1. trigonal ordered NbMoSe2.5Te1.5 in P3m1: mTASK density of states within about 0.4 eV of the Fermi level 0.102 states/eV per atom, spin polarisation near the Fermi level -53.36 %, largest spin moment on one atom 0.773 μB
2. NbSn3S8 in P-3m1: HSE06+D3(BJ) lowest optical phonon at the zone centre (negative if imaginary) -71.39 cm⁻¹
3. SrMgAuSi2 in I-4m2: r²SCAN+D3(BJ)-ATM density of states within about 0.2 eV of the Fermi level 0.222 states/eV per atom
4. A15 Mo3Sn: TM volume 16.4 Å³/atom
5. InCu3S2 in C2/m: HSE06 density 5.593 g/cm³, mean distance to the nearest neighbour 2.427 Å, lattice constant a 14.50 Å, lattice constant b 3.827 Å, lattice constant c 8.450 Å, β of the conventional cell 110.6 °
6. monoclinic Rb2ZrCl2Br4 in C2/m, +2% [010] uniaxial strain, lateral dimensions fixed: GGA-PBEsol (remark: without LO-TO splitting) top optical phonon 305 cm-1
7. AlB2-type TaB2: MS1 energy of formation -0.57 eV/atom; vs measured: formation enthalpy = -50 kcal/mol (298 K)
8. V4Rh in C2/m: BEEF-vdW volume 13.5 Å³/atom
9. tetragonal titanium tantalum nitride (TiTa2N) in P4/nmm: HSE06 (remark: without LO-TO splitting) top optical phonon 678 cm-1
10. hexagonal RbAlPH in P63mc: GGA-PBEsol lowest optical phonon at the zone centre (negative if imaginary) 62.84 cm⁻¹, mean electronic relative permittivity 5.558, long-wavelength refractive index (mean over directions) 2.357, birefringence (extraordinary less ordinary index) -0.367
11. HfSc3Ta4Ga4 in I4mm, -4.5% uniaxial strain along [100]: SevenNet-0 (machine-learned potential) (remark: without LO-TO splitting) top optical phonon 243 cm-1
12. orthorhombic yttrium scandium boride (YScB4) in Immm: r²SCAN density 4.397 g/cm³, mean distance to the nearest neighbour 2.112 Å, lattice constant a 3.223 Å, lattice constant b 5.582 Å, lattice constant c 7.435 Å, mean distance from the Sc site to its 12 nearest neighbours 2.627 Å
13. Zr4NiRu in I422: WC (remark: doubtful: it includes the strain energy of another functional's geometry) energy of formation -0.35 eV/atom
14. monoclinic ordered Sn0.5Ge0.25Si0.25O2 in C2/m: AM05 mean electron mass 0.23 m_e
15. Cu2Sb-type MnAlGe in P4/nmm, -1% uniaxial strain along [001]: GGA-PBEsol density of states within about 0.2 eV of the Fermi level 0.573 states/eV per atom, spin polarisation near the Fermi level -54.19 %, largest spin moment on one atom 1.756 μB, energy relative to the unstrained cell 1.198 meV/atom, uniaxial stress, positive in tension -2.364 GPa; vs measured: unstrained MnAlGe (P4/nmm): ordered moment = 1.4 μB (powder, for Mn, neutron diffraction)
16. cubic ordered Ba0.5Sr0.5Y2O4 in F-43m: HSE06 computed band gap 5.04 eV
17. monoclinic ordered ZnSnSb1.5P0.5 in C2: HSE06 hole mass (harmonic mean over directions) 0.089 m_e, energy of mixing from ZnSnP2 and ZnSnSb2 in the I-42d structure 22.87 meV/atom
18. monoclinic SrCaMgTeO6 in Cm: HSE06 computed smallest direct gap 4.985 eV
19. tetragonal copper zirconium germanide (CuZrGe) in I4/mmm: PET-OMat-S (machine-learned potential) lowest optical phonon at the zone centre (negative if imaginary) 100.0 cm⁻¹
20. InGa2AlP4 in I-4: DSH computed smallest direct gap 2.463 eV
21. Ti4C3 in C2/m: r²SCAN phonon-limited resistivity at 300 K 29.4 μΩ cm
22. trigonal CoCuIn3 intermetallic in P3m1: SCAN density of states within about 0.2 eV of the Fermi level 0.347 states/eV per atom
23. monoclinic ordered Sn0.125Si0.875 in Cm, (001) plane strained biaxially by -1.6%: PET-OMat-S (machine-learned potential) lowest optical phonon at the zone centre (negative if imaginary) 65.64 cm⁻¹
24. tetragonal Y6InAgZn4 intermetallic in I4/mmm: GGA-PBEsol density of states within about 0.4 eV of the Fermi level 0.866 states/eV per atom